First-principles data

We ran r2SCAN on hcp Y [P63/mmc] (at 3 GPa) and found that its density of states within about 0.2 eV of the Fermi level is 1.780 states/eV per atom, its mean Fermi velocity is 2.949 10⁵ m/s, its Drude plasma energy (mean over directions) is 4.192 eV, its Drude plasma energy (in the basal plane) is 3.442 eV, its Drude plasma energy (along c) is 5.389 eV and its resistivity times mean free path, ρλ (mean over directions) is 10.25 10⁻¹⁶ Ω m². When hexagonal La2O2S (+3% biaxial strain in the (0001) plane) is calculated with PW91, the hole mass (harmonic mean over directions) is 2.038 m_e. We ran PBE on hexagonal Mo2CGe [P-6m2] and found that its density of states within about 0.2 eV of the Fermi level is 0.438 states/eV per atom and its mean Fermi velocity is 4.235 10⁵ m/s. We ran PBEsol on cubic RhCuAl2 intermetallic [Fm-3m] and found that its volume is 13.1 Å³ per atom. When cubic ordered InSb0.75P0.25 [P-43m] is calculated with PET-OMAD-S (machine-learned potential), the shear modulus (Hill average) is 19.66 GPa, the Young's modulus (Hill average) is 51.79 GPa, the highest zone-centre vibration of the computed cell is 277.2 cm⁻¹, the energy of mixing from InP and InSb in the F-43m structure is 28.14 meV/atom, the Poisson's ratio (Hill average) is 0.317 and the Vickers hardness (empirical estimate) is 2.968 GPa. Measurements on HfB2 (P6/mmm) at ambient pressure find a resistivity of 10 μΩ cm and a resistivity of 11 μΩ cm. We ran r2SCAN on AlB2-type HfB2 (at 5 GPa) and found that its lowest optical phonon at the zone centre (negative if imaginary) is 458.6 cm⁻¹, its resistivity from phonons at 300 K (in the basal plane) is 4.366 μΩ cm, its resistivity from phonons at 300 K (along c) is 5.290 μΩ cm, its electron-phonon coupling constant λ is 0.130 and its electrons' mean free path at 300 K is 49.02 nm. When rhombohedral HfSiC2 [R3m] (+1% uniaxial strain along [0001]) is calculated with optB88-vdW (remark: doubtful), the mean electron effective mass is 0.59 electron masses. We ran rev-vdW-DF2 on cubic perovskite LiBaF3 (at 2 GPa) and found that its volume is 12.5 Å³ per atom. When trigonal ordered Ga0.5Sc0.5N [P3m1] is calculated with HSEsol, the theoretical smallest direct gap is 3.512 eV. When zinc-blende AlP [F-43m] (+1% biaxial strain in the (001) plane) is calculated with GFN1-xTB (tight binding), the volume is 21.7 Å³ per atom. We ran PBEsol on xenotime YPO4 [I41/amd] and found that its elastic constant C44 is 74.14 GPa, its Poisson's ratio (Hill average) is 0.310, its longitudinal speed of sound in a polycrystal is 7.351 km/s, its transverse speed of sound in a polycrystal is 3.860 km/s and its elastic Debye temperature is 563.6 K. We ran LDA on cubic LuRu2Sn intermetallic [Fm-3m] and found that its density of states within about 0.2 eV of the Fermi level is 1.136 states/eV per atom and its mean Fermi velocity is 2.734 10⁵ m/s. When Mg2SSe [P-4m2] is calculated with PBEsol, the volume is 24.3 Å³ per atom. We ran PBEsol on Na4I3Br [Pm-3m] and found that its transverse speed of sound in a polycrystal is 1.620 km/s and its elastic Debye temperature is 170.2 K. When hexagonal lanthanum ruthenium silicide (LaRuSi) [P63/mmc] is calculated with PBEsol, the formation energy is -0.62 eV per atom. We ran GW (G0W0 from PBE) on tetragonal ordered Sc0.5In0.5N [P-4m2] and found that its theoretical smallest direct gap is 2.752 eV. When hexagonal ordered W0.5Mo0.5N [P-6m2] (on the lattice of TiMoN2) is calculated with PBEsol, the resistivity at 300 K is 18.4 μΩ cm. Measurements on unstrained PdTe2 (P-3m1) find a resistivity of 23 μΩ cm (single crystal, 295 K, electrical transport). When 1T-PdTe2 (-1.5% uniaxial strain along [11-20]) is calculated with PBEsol, the resistivity at 300 K is 17.8 μΩ cm. We ran SCAN on tetragonal ordered Mg0.5Hg0.5O [P-4m2] (remark: doubtful: it includes the strain energy of another functional's geometry) and found that its formation energy is -1.56 eV per atom. We ran PBEsol on tetragonal ruthenium germanide (RuGe2) [I4/mmm] and found that its formation energy is -0.02 eV per atom. When Pd2ZrSi2 [I4/mmm] is calculated with PET-OMAD-S (machine-learned potential), the volume is 15.5 Å³ per atom. We ran PBE on antiperovskite CdCNi3 [Pm-3m] and found that its volume is 11.6 Å³ per atom. In experiments on SnS2 (P-3m1) at ambient pressure, the electron mobility is 50 cm²/(V s) (single crystal) and the electron mobility is 51.5 cm²/(V s) (295 K, Hall mobility, highest value in a review's table). We ran PBEsol on HSE06 bands + SOC on 1T-SnS2 (at 6 GPa) and found that its electron mobility at 300 K (mean over directions) is 187.7 cm²/(V s), its electron mobility at 300 K (in the basal plane) is 161.8 cm²/(V s), its electron mobility at 300 K (along c) is 239.4 cm²/(V s), its hole mobility at 300 K (mean over directions) is 57.17 cm²/(V s), its hole mobility at 300 K (in the basal plane) is 23.77 cm²/(V s) and its hole mobility at 300 K (along c) is 124.0 cm²/(V s). We ran PBEsol on trigonal BaAlGeH [P3m1] and found that its shear modulus (Hill average) is 39.97 GPa, its Young's modulus (Hill average) is 95.09 GPa, its elastic constant C11 is 129.5 GPa, its elastic constant C12 is 29.88 GPa and its elastic constant C13 is 26.14 GPa.